DFT results

| Crystal | Space group | System | Theory | Remark | Result | lab value |
|---|---|---|---|---|---|---|
| niobium dioxide fluoride | Cc | - | r2SCAN meta-GGA | - | D_calc 4.03 g/cm3; energy relative to the most stable decomposition products 37 meV atom⁻¹; E_coh 6.29 eV/atom | NbO2F (Pm-3m): density = 4 g/cm³ |
| B1 N2 Ti4 | Cmcm | Fe in dilute solid solution | r2SCAN meta-GGA | - | solution energy of Fe relative to its pure element 1.00 eV; solution energy of Fe at the solubility limit 1.14 eV; Fe-induced volume change per dopant atom 6.5 Å^3 | - |
| LiBa4CuO4(CO3)2 | I-42m | - | r2SCAN+U | - | D_calc 5.27 g/cm3; energy relative to the most stable decomposition products -27 meV atom⁻¹ | - |
| K3 Se3 Sn1 | P2₁/c | - | r2SCAN meta-GGA | - | shear modulus 10 GPa; modulus of elasticity in tension 26 GPa | - |
| La3Cu4Si4 | Immm | (114) surface | r2SCAN meta-GGA | - | surface energy γ 1.2 J m⁻² | - |
| HfGa2 | I41/amd | - | r2SCAN meta-GGA | - | D_calc 10.24 g/cm3; energy relative to the most stable decomposition products -6 meV atom⁻¹; E_coh 4.51 eV/atom; electronic density of states at the Fermi level N(E_F) 0.29 per eV per atom | - |
| C2 Hf1 Ta3(0001) surface | P3̄m1 | - | r2SCAN meta-GGA | on (0001), nearest to Ta | dissociative adsorption barrier of gas-phase H₂ (r2SCAN) 0.05 eV | - |
| Sb8Se3S9 | P-1 | neutral Sb vacancy, Sb-rich | r2SCAN+rVV10 | - | ΔE_f 2.2 eV | - |
| Al5 La1 | P6/mmm | - | r2SCAN meta-GGA | - | signed spin polarisation of the current (majority +, minority −) 0.00 %; smallest principal value of the plasma frequency tensor 5.67 eV; ω_p (maximum over directions) 6.28 eV; ρ × λ 11.3 10⁻¹⁶ Ω m²; best-axis ρλ product 9.9 10⁻¹⁶ Ω m²; ρ × λ (worst-case axis) 12.1 10⁻¹⁶ Ω m² | - |
| La3MnGaSe7 | P63 | - | r2SCAN+rVV10 | - | formation energy -1.8 eV/atom | - |
| Sb1 Sn1 Te3 | R3̄ | - | QSGW with the vertex | - | vertex-corrected QSGW band gap 0.28 eV; minimum vertical gap E_g,dir at the vertex-corrected QSGW level 0.28 eV | - |
| Cd4ZnTe5 | R3m | K on Cd's site | r2SCAN+rVV10, against HSE06's band edges | - | acceptor transition level relative to the valence band maximum 0.38 eV; deepest defect energy level (above the VBM or below the CBM, whichever is closer) 0.38 eV | - |
| stumpflite (PtSb) | - | (101̄0) facet | r2SCAN meta-GGA | - | H₂O adsorption energy ΔE_ads in the molecular state from r2SCAN -0.20 eV | - |
| B26 N27 W1 | Cm | - | r2SCAN+rVV10 | the magnetic order is undecided | magnetic moment 0.0 Bohr magnetons per atom | - |
| F12 H12 Hf1 O4 Rh1 | P1̄ | - | r2SCAN+rVV10 | - | compression modulus 15 GPa | - |
| zinc-blende InAs | F-43m | - | r2SCAN+rVV10 | - | calculated bandgap 0.1 eV | band gap = 0.36 eV (zincblende, 300 K, direct) |
| Mg3 O2 Sc9 | P3̄m1 | - | r2SCAN meta-GGA | - | surface energy for the energetically favored orientation and termination 1.05 J m⁻²; work function of the most stable termination of the lowest-energy surface 3.14 eV | - |
| Cu1 Nb1 O3 | C2/m | - | r2SCAN meta-GGA | - | volume per atom 14 Å³/atom | volume = 13.54 Å³/atom (diffraction) |
| Si5 Y3(031) surface | Fdd2 | - | r2SCAN meta-GGA | - | surface energy γ 1.1 J m⁻² | - |
| Fe7 O18 Ti5 | P1 | - | r2SCAN+U | - | D_calc 4.83 g/cm3; energy relative to the most stable decomposition products 11 meV atom⁻¹ | - |
| rock-salt protactinium mononitride | - | - | r2SCAN meta-GGA | - | magnetic moment 0.0 Bohr magnetons per atom | - |
| magnesium boronitride | P4/mmm | Ag_B center | the study of a defect (r2SCAN, against HSE06's band edges, with one trapped carrier's self-interaction removed) | - | defect formation energy at mid-gap under the most favorable growth conditions 3.41 eV; formation energy of the defect on its preferred site (Fermi level at midgap, most favourable chemical potentials) 3.41 eV | - |
| scandium sesquitelluride | P3̄m1 | - | r2SCAN+rVV10 | - | volume per atom 31 Å³/atom | Sc2Te3 (Fddd): volume = 29.41 Å³/atom (298 K, diffraction) |
| Mg1 Sr1(110) surface | Pm3̄m | - | r2SCAN+rVV10 | - | surface energy γ 0.6 J m⁻² | - |